formula; space group; case; method; remark; result; experimental value
Tb4GaSbS9; Aea2; -; optB86b-vdW; -; "lattice constant a 13.493 Å; lattice constant b 13.785 Å; lattice constant c 14.011 Å"; a = 13.53, b = 13.85, c = 14.05 Å (293 K, diffraction, on the paper's own axes)
rubidium tetrachloroaurate; C2/c; on the r2SCAN+rVV10 structure; DD-r2SCANH with spin-orbit coupling; -; calculated band gap 4.41 eV; optical gap = 2.37 eV (layered ABX4 type, monoclinic, powder absorption spectroscopy)
C15 ZrZn2; Fd-3m; -; DFT-LDA; -; lattice constant a 7.195 Å; a = 7.41 Å (cubic)
mullite-type Bi₂Fe₄O₉; -; -; r2SCAN+D4; -; calculated least direct gap 1.62 eV; Bi2Fe4O9 (Pbam): smallest direct gap = 2.8 eV (film, optical)
EuKS₄Si; P2₁; -; r2SCAN meta-GGA; -; volume 25.9 Å³/atom; volume = 24.64 Å³/atom (170 K, diffraction)
α-iron tetraphosphide; -; -; revTPSS; -; "lattice constant a 4.589 Å; lattice constant b 13.566 Å; lattice constant c 6.948 Å; cell angle β 101.42 degrees"; -
BaS₂Sn; P2₁/c; -; optB88-vdW; -; formation energy -1.47 eV/atom; -
Heusler GeMnRh₂; -; -; revPBE+D3; -; "spin moment of Rh 0.00 μB; spin moment of Mn 3.49 μB"; -
Cs₂Se₈Sn₃Zn; P2₁2₁2₁; -; DFT-LDA; -; formation energy -0.64 eV/atom; -
MnBr2; P-3m1; -; MACE-MPA-0 (a learned potential that was trained on PBE), at its own relaxed structure and not DFT's; -; volume 29.8 Å³/atom; -
nickelphosphide (trinickel phosphide); -; -; PBE+D3; -; formation energy -0.52 eV/atom; formation enthalpy = -192 kJ/mol, or -0.497 eV per atom (give or take 0.021, interpolated from the trend with composition, by direct drop calorimetry)
HT-lithium cobalt oxide; -; -; r2SCAN+rVV10; the highest of several in any direction; LO phonon at Γ 693 cm⁻¹; -
niobium iron antimonide; F-43m; -; r2SCANh; -; "spin moment of Nb 0.00 μB; spin moment of Fe 0.00 μB"; -
orthorhombic germanium monosulfide; Pnma; -; r2SCAN-L; -; formation energy -0.28 eV/atom; formation enthalpy = -69 kJ/mol (298 K)
Pb3(B3O7)(NO3); Pnma; -; r2SCANh; -; calculated least direct gap 4.41 eV; -
scheelite-type strontium molybdate; I4₁/a; -; HSE06 hybrid DFT; -; Debye temperature 366 K; Debye temperature = 373 K (calorimetric, relaxation calorimetry)